First-principles data

Compound & Space group & System & Functional & Remark & Result & experimental value \\
\hline
trigonal Ti$_{6}$O & P$\bar{3}$1m & at 300 K & r²SCAN & - & wavenumber below which modes carry 50% of the heat in a polycrystal with 100 nm grains 145 cm^-1; wavenumber below which modes carry 90% of the heat in a polycrystal with 100 nm grains 215 cm^-1 & - \\
TiCl4 & P21/c & - & r2SCAN+rVV10 & - & root mean square displacement (RMSD) of Ti along the crystallographic a axis at 298 K 0.174 angstrom; √⟨u_b²⟩ of Ti at 298 K 0.169 angstrom; root-mean-square displacement of titanium along the c axis at 298 K 0.175 angstrom; root mean square displacement (RMSD) of Cl along the crystallographic a axis at 298 K 0.217 angstrom; √⟨u_b²⟩ of Cl at 298 K 0.214 angstrom; root-mean-square displacement of chlorine along the c axis at 298 K 0.216 angstrom & - \\
PNF2 & Cmc21 & N 1s core level & HSE06 & - & binding energy relative to the valence band maximum 394.96 eV & - \\
Ruddlesden-Popper HfSr$_{2}$O$_{4}$ & - & - & r²SCAN & without LO-TO splitting & highest Γ-point phonon frequency 615 cm^-1 & - \\
orthorhombic NaBH$_{4}$ & Pnma & - & r²SCAN & without LO-TO splitting & highest Γ-point phonon frequency 2469 cm^-1 & NaBH4 (Fm-3m): highest zone-centre phonon 2340 cm⁻¹ (powder, 295 K, Raman) \\
rhombohedral SnLi$_{8}$O$_{6}$ & R$\bar{3}$ & - & r²SCAN & - & mean vibrational wavenumber of the Li sublattice 444 cm^-1; mean vibrational wavenumber of the Sn sublattice 210 cm^-1; mean vibrational wavenumber of the O sublattice 406 cm^-1 & - \\
tetragonal Ag$_{2}$SrBaTe$_{2}$F$_{2}$ & P4mm & - & r²SCAN & - & largest component of the Pockels tensor 1.44 pm/V; max. electro-optic FOM (n³r) 21.9 pm/V; highest n³r normalized by the relative permittivity in the field direction 1.58 pm/V & - \\
CsGd2Ag3Se5 & Cmcm & - & r2SCAN+rVV10 & without LO-TO splitting & highest Γ-point phonon frequency 190 cm^-1 & - \\
monoclinic IrBa$_{6}$P$_{2}$Br$_{3}$ & C2/m & - & r2SCAN+rVV10 & - & Ba root mean square displacement (1D RMSD) at 0 K 0.041 angstrom; Ir root mean square displacement (1D RMSD) at 0 K 0.041 angstrom; P root mean square displacement (1D RMSD) at 0 K 0.056 angstrom; Br root mean square displacement (1D RMSD) at 0 K 0.054 angstrom & - \\
monoclinic GaInF$_{4}$ & C2/c & holes & r2SCAN+SOC & - & highest power factor normalised by the relaxation time at room temperature 8.4 ×10¹⁰ W/(m K² s); highest power factor normalised by the relaxation time at 600 K 17 ×10¹⁰ W/(m K² s); highest power factor normalised by the relaxation time at 900 K 25 ×10¹⁰ W/(m K² s) & - \\
orthorhombic FeMgGeO$_{4}$ & Imma & at 300 K & r2SCAN+U & - & wavenumber below which modes carry 50% of the heat in a polycrystal with 100 nm grains 122 cm^-1; wavenumber below which modes carry 90% of the heat in a polycrystal with 100 nm grains 281 cm^-1 & - \\
rhombohedral HgNa$_{4}$P$_{2}$ & R$\bar{3}$m & - & r2SCAN+rVV10 & without LO-TO splitting & highest Γ-point phonon frequency 345 cm^-1 & highest zone-centre phonon 350 cm⁻¹ (powder, far-infrared absorption) \\
rhombohedral AuAgF$_{6}$ & R$\bar{3}$ & holes & HSE06+SOC & - & highest power factor normalised by the relaxation time at room temperature 67 ×10¹⁰ W/(m K² s); highest power factor normalised by the relaxation time at 600 K 120 ×10¹⁰ W/(m K² s); highest power factor normalised by the relaxation time at 900 K 140 ×10¹⁰ W/(m K² s) & - \\
tetragonal HfBaOS$_{2}$ & P4/mmm & electrons & HSE06+SOC & - & Seebeck coefficient at 900 K and a carrier concentration of 1e+18 cm⁻³ -537 μV K⁻¹; Seebeck coefficient at 900 K and a carrier concentration of 1e+19 cm⁻³ -340 μV K⁻¹; Seebeck coefficient at 900 K and a carrier concentration of 1e+20 cm⁻³ -160 μV K⁻¹ & - \\
monoclinic CdCu$_{2}$SiSe$_{2}$S$_{2}$ & C2 & electrons & r2SCAN+SOC & - & Seebeck coefficient at 600 K and a carrier concentration of 1e+18 cm⁻³ -358 μV K⁻¹; Seebeck coefficient at 600 K and a carrier concentration of 1e+19 cm⁻³ -175 μV K⁻¹; Seebeck coefficient at 600 K and a carrier concentration of 1e+20 cm⁻³ -59 μV K⁻¹ & - \\
monoclinic Sn$_{2}$ZnSe$_{4}$ & C2 & - & r2SCAN+rVV10 & without LO-TO splitting & highest Γ-point phonon frequency 229 cm^-1 & - \\
Y2CoPdO6 & P21/c & - & r2SCAN+U & - & mean vibrational wavenumber of the Y sublattice 177 cm^-1; mean vibrational wavenumber of the Co sublattice 226 cm^-1; mean vibrational wavenumber of the Pd sublattice 262 cm^-1; mean vibrational wavenumber of the O sublattice 420 cm^-1 & - \\
SrCa2Te3 & Immm & - & r2SCAN+SOC & - & intrinsic σ/τ at 900 K 0.00020 ×10¹⁸ per Ω m s & - \\
orthorhombic Pt$_{3}$Ta & Pmmn & at 300 K & r²SCAN & metallic, and in good metals electrons carry most of the heat; the lattice part leaves out scattering by electrons, so may be too high & electronic contribution to the thermal conductivity at room temperature (Wiedemann–Franz law) 22 W/(m·K); a-axis lattice thermal conductivity 6.5 W/(m·K); LTC along the b-axis 6.7 W/(m·K); phonon thermal conductivity parallel to c 5.5 W/(m·K) & - \\
orthorhombic Bi$_{2}$ZnBa$_{2}$ & Ibam & - & HSE06+SOC & - & thermoelectric power of the undoped crystal at room temperature with density-of-states scattering 75 μV K⁻¹; thermoelectric power of the undoped crystal at 600 K with density-of-states scattering 64 μV K⁻¹; thermoelectric power of the undoped crystal at 900 K with density-of-states scattering 55 μV K⁻¹ & - \\
monoclinic V$_{2}$PdO$_{6}$ & C2/c & at 300 K & r²SCAN & - & lattice thermal conductivity (k$_{L}$) 3.8 W/(m·K); isotope-pure lattice thermal conductivity (LTC) 3.9 W/(m·K); lattice thermal conductivity at a crystallite size of 100 nm 3.2 W/(m·K); thermal diffusivity due to phonons 1.8 mm²/s; isochoric heat capacity per unit volume 2.17 MJ/(m³ K); anharmonic linewidth/frequency (heat-capacity-weighted, %) 2.7 & - \\
monoclinic MgCu$_{2}$SiTeSe$_{3}$ & Cm & at 600 K & r²SCAN & - & 100 × F$_{cubic}$/F$_{harmonic}$ at classical thermal displacements 30; percentage share of four-phonon interactions in the scattering of heat-conducting phonons 25; coherence contribution to lattice thermal conductivity in percent 8 & - \\
MnCrF5 & C2/c & at 300 K & r2SCAN+U & - & lattice thermal conductivity along the a axis within a single 100 nm grain 2.4 W/(m·K); phonon thermal conductivity in the b direction inside one 100 nm grain 1.2 W/(m·K); c-axis κ$_{ph}$ within one 100 nm crystallite 2.0 W/(m·K) & - \\
SrZnOSe & P63mc & electrons & r2SCAN+SOC & - & Seebeck coefficient at 600 K and a carrier concentration of 1e+18 cm⁻³ -396 μV K⁻¹; Seebeck coefficient at 600 K and a carrier concentration of 1e+19 cm⁻³ -207 μV K⁻¹; Seebeck coefficient at 600 K and a carrier concentration of 1e+20 cm⁻³ -72 μV K⁻¹ & - \\